Calculated properties

| Compound | Symmetry | Case | experiment | Method | Remark | Calculated lowest direct band-gap energy E_dir [eV] |
|---|---|---|---|---|---|---|
| monoclinic Al₂B₃Sb₅ | C2, No. 5 | - | - | PBE+D3(BJ) | - | 1.301 |
| WMoSe4 | - | sheet, +4.5% biaxial strain in its plane | - | DFT-LDA | - | 1.211 |
| tetragonal O₃W | P4/nmm, No. 129 | -4.5% biaxial strain in the (110) plane, other dimensions held | unstrained O3W (P21/c): smallest direct gap = 3.5 eV (direct optical gap, photoelectrochemical) | HSE06@PBE | - | 2.258 |
| high cristobalite (O₂Si) | - | -1% biaxial strain in the (111) plane | unstrained O2Si (P42/mnm): optical gap = 8.75 eV (single crystal, 290 K, optical absorption threshold) | DFT (PBEsol) | - | 5.477 |
| In2PAs | Cm | - | - | PBE+D3(BJ) | doubtful: the gap is so narrow that the bands may be crossed or inverted | 0.080 |
| monoclinic InTe | C2/m, No. 12 | - | InTe (I4/mcm): band gap = 0.22 eV (polycrystal, optical absorption) | PBE+D3 | doubtful: the gap is so narrow that the bands may be crossed or inverted | 0.219 |
| hexagonal AlCGaO | P6₃mc, No. 186 | on the lattice of InAlCO | - | HSE06 hybrid DFT | - | 1.278 |
| BaHfTi2O7 | Imma | at 12 GPa | - | optB88-vdW | - | 2.677 |
| orthorhombic GeHfO₈Ti₂ | Pmm2, No. 25 | - | - | HSEsol | - | 3.828 |
| Ti3GeO8 | P3m1 | +1% biaxial strain in the (11-20) plane | - | revTPSS | - | 3.596 |
| trigonal Ga₂SeTe | P3m1, No. 156 | +1.6% biaxial strain in the (0001) plane | GaTe0.5Se0.5 (alloy, monoclinic, C2/m): band gap = 1.8 eV (nanostructure, photoluminescence) | HSE06@PBE | - | 0.616 |
| trigonal C₄GeSi₃ | P3m1, No. 156 | on the lattice of SnSi3C4 | - | GW (G0W0 from PBE) | - | 4.058 |
| rhombohedral HfO₄Zr | R-3m, No. 166 | - | - | HSE06@PBE | - | 5.559 |
| hexagonal OSr | P6₃/mmc, No. 194 | started as P63/mmc | OSr (Fm-3m): smallest direct gap = 5.79 eV (at X, at an unstated temperature, by optical measurements, on a single crystal) | RPBE | - | 2.916 |
| Ba2ZrHfO6 | Fm-3m | on the lattice of Ba2ZrTiO6 | - | HSEsol | - | 5.030 |
| tetragonal O₄SnZn₂ | I-42d, No. 122 | - | - | HSE06@PBE | - | 2.613 |